DFT results

When O2 Te1 (P41212) is measured, the formation enthalpy is -322.6 kJ/mol (298 K). When O2 Te1 (space group C2/c) is calculated with HSE06+D3, the formation enthalpy is -0.98 eV/atom.

We ran r²SCAN on Cr1 N2 Ti1 (space group Cmcm) and found that its formation enthalpy is -1.19 eV/atom.

We ran r2SCAN+U on Ba2 Cu1 O6 Te1 (space group Cmc21) and found that its formation enthalpy is -2.10 eV/atom.

When Be4SiC3 (space group P-4m2) is calculated with r²SCAN, the formation enthalpy is -0.26 eV/atom.

When Be1 P2 (space group P21) is calculated with HSE, the formation enthalpy is -0.36 eV/atom.

When Ba2 Fe1 La1 O6 (space group Fm-3m) is calculated with r2SCAN+U, the formation enthalpy is -2.64 eV/atom.

We ran r2SCAN+rVV10 on Ag2 Ba1 Ge1 Te4 (space group I222) and found that its formation enthalpy is -0.59 eV/atom.

We ran r²SCAN on Ba1 Ge1 Mg3 N4 (space group Cm) and found that its formation enthalpy is -0.80 eV/atom.

When In4 Se5 Zn1 (space group P-3m1) is calculated with r²SCAN, the formation enthalpy is -0.69 eV/atom.

We ran HSE06+D3 on CuAu-ordered Ga2SbAs and found that its formation enthalpy is -0.27 eV/atom.

We ran r²SCAN on Pt1 Zn4 (space group Cm) and found that its formation enthalpy is -0.35 eV/atom.

When Al1 Sb1 Te1 Zn1 (space group P3m1) is calculated with r2SCAN+rVV10, the formation enthalpy is -0.37 eV/atom.

We ran r²SCAN on Cd5 Li6 Sb4 Sn1 (space group I-4) and found that its formation enthalpy is -0.45 eV/atom.

We ran r²SCAN on YNbN2 (space group R3m) and found that its formation enthalpy is -1.51 eV/atom.

When Ba4 P2 Pt1 (space group I-42d) is calculated with r2SCAN+rVV10, the formation enthalpy is -1.15 eV/atom.

When S14 Se10 Te6 W15 (space group P3) is calculated with HSE06+D3, the formation enthalpy is -0.62 eV/atom.

We ran r2SCAN+rVV10 on Rb4 Se8 Th1 (space group I-4) and found that its formation enthalpy is -1.16 eV/atom.

In experiments on N1 O1 P1 (alloy, I-42d), the formation enthalpy is -371.7 kJ/mol (298 K, high-temperature solution calorimetry in sodium molybdate melt). We ran r²SCAN on N1 O1 P1 (space group I41/a) and found that its formation enthalpy is -1.27 eV/atom.

We ran r²SCAN on S3 V1 (space group Pnnm) and found that its formation enthalpy is -0.72 eV/atom.

When Cl3 Cs1 Ge1 (space group P21/c) is calculated with r2SCAN+rVV10, the formation enthalpy is -1.59 eV/atom.

When MnAlBO4 (space group Pnma) is calculated with r2SCAN+U, the formation enthalpy is -2.78 eV/atom.

When Ba3 O5 S2 Sn2 (space group I4/mmm) is calculated with r2SCAN+rVV10, the formation enthalpy is -2.35 eV/atom.

We ran B3LYP on O8 Sn1 Ti3 (space group Pm) and found that its formation enthalpy is -2.85 eV/atom.

When LaTe (Fm-3m) is measured, the formation enthalpy is -279.2 kJ/mol, or -1.447 eV/atom (298 K, Knudsen effusion mass spectrometry). When LaTe (space group P63/mmc) is calculated with r2SCAN+rVV10, the formation enthalpy is -1.75 eV/atom.